| formula | symmetry | method | volume [Å³ per atom] | expt. |
|---|---|---|---|---|
| chalcopyrite BeSnAs2 | - | HSE06+D3 | 21.2 | - |
| Ca3Al2O6 | R-3m | HSE | 13.8 | Ca3Al2O6 (Pm-3m): volume 13.43 Å³/atom (diffraction) |
| YPt3Si | P4mm | revTPSS | 17.4 | - |
| CsTm2Cu3Se5 | Cmcm | r²SCAN | 23.2 | volume 23.43 Å³/atom (diffraction) |
| zircon-type TaBO4 | - | r²SCAN | 8.8 | volume 8.82 Å³/atom (diffraction) |
| Si2BP | P-4m2 | HSE | 15.2 | - |
| InTaO3 | C2/m | r²SCAN+rVV10 | 16.3 | - |
| Sn2OF5 | C2/m | r²SCAN+rVV10 | 14.0 | volume 14.19 Å³/atom (293 K, diffraction) |
| LiSrGa4 | P6/mmm | r²SCAN | 20.4 | - |
| Zr3GeSi | Cmmm | r²SCAN | 19.1 | - |
| CaSc2Te3 | P-3m1 | r²SCAN+rVV10 | 27.2 | - |
| Cu3Mn3Te8 | R-3m | r²SCAN | 25.2 | - |